Computed values

* tetragonal Zn₂AuMg (I4̄m2): LDA volume per atom 15.1 Å3/atom
* orthorhombic Pt₄VMnHf₂ (Cmmm), lattice parameters set to Mo₂MnVPt₄ values: LDA near-Fermi-level density of states (DOS, window half-width ≈ 0.2 eV) 0.781 states/eV per atom, spin polarisation near the Fermi level -14.84 %, maximum local spin moment 2.742 Bohr magnetons
* cubic PtN₂ (platinum pernitride) (Pa3̄), +2.4% (001) biaxial strain, out-of-plane dimension fixed: GW (G0W0 from r²SCAN) theoretical direct gap E_g,dir 1.727 eV
* tetragonal Ag₃ScLuLa (I4/mmm): vdW-DF-C09 near-Fermi-level density of states (DOS, window half-width ≈ 0.4 eV) 0.918 states/eV per atom
* HfTi4ZrN6 (P4/mmm): PET-OMAD-S (machine-learned potential) (remark: without LO-TO splitting) maximum zone-center phonon frequency (no LO-TO splitting) 614 cm⁻¹
* tetragonal PtBa₃O₄ (I4/mmm): PBEsol volume per atom 17.8 Å3/atom
* cubic Ti₂CuRu (Fm3̄m): LDA (remark: without LO-TO splitting) maximum zone-center phonon frequency (no LO-TO splitting) 259 cm⁻¹
* orthorhombic PNO (I2₁2₁2₁), [100] axis strained uniaxially by +0.8%: PBEsol (remark: without LO-TO splitting) maximum zone-center phonon frequency (no LO-TO splitting) 1255 cm⁻¹
* MgZnO2 (P-4m2), +2% biaxial strain in the (001) plane, other dimensions held: B3LYP theoretical direct gap E_g,dir 3.754 eV; vs lab value: MgZnO2 (alloy, P63mc): band gap 4.5 eV (film)
* L21 FeCo₂Si, +2.25% (001) biaxial strain, out-of-plane dimension fixed: HSE06 theoretical E_g 0.00 eV
* cubic GaTi₃ (Pm3̄n): r2SCAN unit-cell edge length a 5.057 Å, density 5.477 g/cm^3, average distance from each atom to its closest neighbor 2.603 Å
* orthorhombic AlV₆Ge (Amm2): PET-OMat-S (machine-learned potential) frequency of the lowest Γ-point optical mode (negative values denote imaginary frequencies) 93.86 cm⁻¹
* tetragonal ordered AuMg₀.₅Zn₀.₅ (P4/mmm): r2SCAN (remark: without LO-TO splitting) maximum zone-center phonon frequency (no LO-TO splitting) 249 cm⁻¹
* CuIn2AsSe2 (I-4m2), +1.5% biaxial strain in the (001) plane: BEEF-vdW ΔE vs. the undeformed cell 2.093 meV atom⁻¹, mean in-plane stress σ_∥ (positive = tensile) 0.817 GPa
* orthorhombic Rh₂NiScB₂ (Cccm): PET-OMat-S (machine-learned potential) Debye temperature from elastic constants 538.0 K
* monoclinic Na₂SnO₃ (sodium metastannate) (C2/c): PBEsol formation enthalpy -1.69 eV/atom; vs lab value: Na2SnO3 (phase not stated): formation enthalpy -276 kcal/mol (298 K)